Calculated properties

Task: estimate the r2SCAN+D4 result for AuO (P42/mmc, #131).
Answer: volume 15.0 Å³ per atom

Q: What does PBEsol give for zinc-blende BP (F-43m, #216) (-1% uniaxial strain along [110])?
A: The volume is 11.5 Å³ per atom.
In the lab, unstrained BP (F-43m) shows a volume of 11.77 Å³/atom (diffraction).

Task: estimate the PET-MAD-S 1.6 (machine-learned potential) result for W3NbGeSi7 (P4mm, #99).
Answer: volume 13.8 Å³ per atom

Task: estimate the PBEsol result for Al5N2P2As (Imm2, #44).
Answer: volume 16.0 Å³ per atom

Q: What does SevenNet-l3i5 (machine-learned potential) give for TaTiRu10 (Imm2)?
A: The volume is 14.4 Å³ per atom.

Q: What does r²SCAN give for MgHgS2 (C2/m, #12)?
A: The volume is 22.2 Å³ per atom.

Q: What does r²SCAN give for CdGeN2 (I-42d, #122) (+1.6% biaxial strain in the (001) plane)?
A: The volume is 13.2 Å³ per atom.

Task: estimate the PBEsol result for AlB3As2P2 (Fmm2, #42).
Answer: volume 14.6 Å³ per atom

Q: What does r2SCAN+rVV10 give for Fe2NiGa (F-43m, #216)?
A: The volume is 11.6 Å³ per atom.
As measured, Fe2NiGa (Fm-3m) has a volume of 12.07 Å³/atom (diffraction).

Q: What does r²SCAN give for Fe5Si (C2/m, #12) (remark: doubtful)?
A: The volume is 11.5 Å³ per atom.

Task: estimate the PBEsol result for HfSc3Ga4Sb4 (I4mm, #107).
Answer: volume 21.2 Å³ per atom

Task: estimate the HSE06 result for rutile SnO2 (-0.8% uniaxial strain along [110]).
Answer: volume 11.9 Å³ per atom
As measured, unstrained SnO2 (P42/mnm) has a volume of 11.91 Å³/atom (diffraction).

Task: estimate the MACE-MPA-0 (machine-learned potential) result for TaIrRhAl (R3m).
Answer: volume 15.0 Å³ per atom

Q: What does CHGNet 0.3.0 (machine-learned potential) give for ZrNi2P2 (I4/mmm, #139) (+1% biaxial strain in the (100) plane)?
A: The volume is 13.3 Å³ per atom.

Task: estimate the r2SCAN+D3(BJ) result for Hf3Te2 (I4/mmm, #139) (-0.75% biaxial strain in the (001) plane).
Answer: volume 24.4 Å³ per atom

Task: estimate the BEEF-vdW result for Fe2CoGe (P4/mmm) (-0.5% biaxial strain in the (100) plane).
Answer: volume 11.9 Å³ per atom